Computed values

1. Ba<sub>3</sub>CoSi<sub>2</sub>O<sub>8</sub> (space group P-3m1): r2SCAN meta-GGA net magnetization 0.0 μB/atom
2. Fe<sub>4</sub>CoPdNi<sub>2</sub> (space group P4/mmm): GGA-PBE net magnetization 1.8 μB/atom
3. SrMnPbBi (space group I4/mmm): GGA-PBEsol (remark: not the ground state) net magnetization 1.0 μB/atom
4. ScBi<sub>2</sub>FeO<sub>6</sub> (space group R3), (0001) biaxial strain, ε = +1%: mBJ net magnetization 0.5 μB/atom
5. CoFe (space group P21/m): r2SCAN meta-GGA net magnetization 2.3 μB/atom; vs measured: CoFe (Pm-3m): net moment = 2.42 μB/atom (at room temperature, by vibrating sample magnetometry, on an annealed powder)
6. Ag<sub>2</sub>VO<sub>3</sub> (space group P2<sub>1</sub>/c): r2SCAN meta-GGA net magnetization 0.2 μB/atom
7. MnFeSe<sub>2</sub> (space group P-3m1), uniaxially strained by -2.4% along [0001]: GGA-PBE net magnetization 1.2 μB/atom
8. Cu<sub>2</sub>Co<sub>3</sub>Ni<sub>3</sub> (space group P-4m2): GGA-PBE net magnetization 0.8 μB/atom
9. HfVO<sub>4</sub> (space group P-4m2): mBJ net magnetization 0.2 μB/atom
10. Pd<sub>2</sub>Pt<sub>3</sub>Ni<sub>3</sub> (space group Pmmm): GGA-PBE net magnetization 0.4 μB/atom
11. AlVN2H (space group P-6m2): GGA-PBEsol net magnetization 0.1 μB/atom
12. K2MoAgBr6 (space group Fm-3m): revPBE net magnetization 0.3 μB/atom
13. Heusler FeCo2Ge (space group Fm-3m): DFT-LDA net magnetization 1.2 μB/atom; vs measured: saturation moment per atom = 1.425 μB (full-Heusler)
14. cubic Sr2NdIn (space group Fm-3m, no. 225): r2SCAN meta-GGA net magnetization 1.2 μB/atom
15. Cr<sub>2</sub>HF (space group P-4m2), 1.5 GPa: GGA-PBE (remark: not the ground state) net magnetization 1.3 μB/atom
16. Eu<sub>3</sub>GaO (space group Pm-3m): GGA-PBE net magnetization 4.2 μB/atom
17. Zn2CrGe2 (space group Imm2): RPBE net magnetization 0.7 μB/atom
18. rock-salt cerium monosulfide, lattice fixed to that of LaS: r2SCAN meta-GGA net magnetization 0.6 μB/atom
19. GaMn (space group P4/mmm), lattice fixed to that of NiMn: GGA-PBEsol net magnetization 0.0 μB/atom
20. trigonal NbMo2ReS8 (space group P3m1, no. 156), -3% biaxial strain in the (0001) plane: DFT-LDA net magnetization 0.0 μB/atom
21. MoBr3 (space group P63/mcm), +0.8% biaxial strain in the (10-10) plane: PBE+D3(BJ) (remark: doubtful: the k-mesh, or the interpolation on it, may be too coarse) net magnetization 0.5 μB/atom
22. CoPdNi2 (space group R3m): GGA-PBEsol net magnetization 0.8 μB/atom
23. PdCo<sub>2</sub>PtGe<sub>2</sub> (space group P-6m2): SCAN net magnetization 0.5 μB/atom
24. trigonal WVS3Se (space group P3m1, no. 156), +3% uniaxial strain along [11-20], other dimensions held: PBE+D3(BJ) net magnetization 0.1 μB/atom
25. LiPtCoF<sub>6</sub> (space group Cc): PBE+U net magnetization 0.0 μB/atom
26. HfNi<sub>4</sub>Ge<sub>2</sub> (space group P4<sub>2</sub>/mnm): GGA-PBE net magnetization 0.0 μB/atom
27. CoPd (space group Pm), strained +2.25% in shear between [001] and [010]: GGA-PBEsol net magnetization 1.1 μB/atom; vs measured: unstrained CoPd (phase not stated): saturation moment per atom = 1.16 μB
28. SRO (space group Imma): vdW-DF-cx net magnetization 0.4 μB/atom; vs measured: SrRuO3 (orthorhombic): saturation moment per atom = 0.28 μB (low temperature)
29. PtCo<sub>3</sub>SiS<sub>2</sub> (space group R-3m), 10 GPa: RPBE net magnetization 0.3 μB/atom
30. Nd<sub>2</sub>FeO<sub>4</sub> (space group I4/mmm): GGA-PBEsol net magnetization 1.2 μB/atom
31. K2CoZn2O4 (space group C2/c): PBE+U net magnetization 0.0 μB/atom
32. Fe<sub>5</sub>Pt<sub>3</sub>Ni<sub>4</sub> (space group Pm): optB88-vdW net magnetization 1.4 μB/atom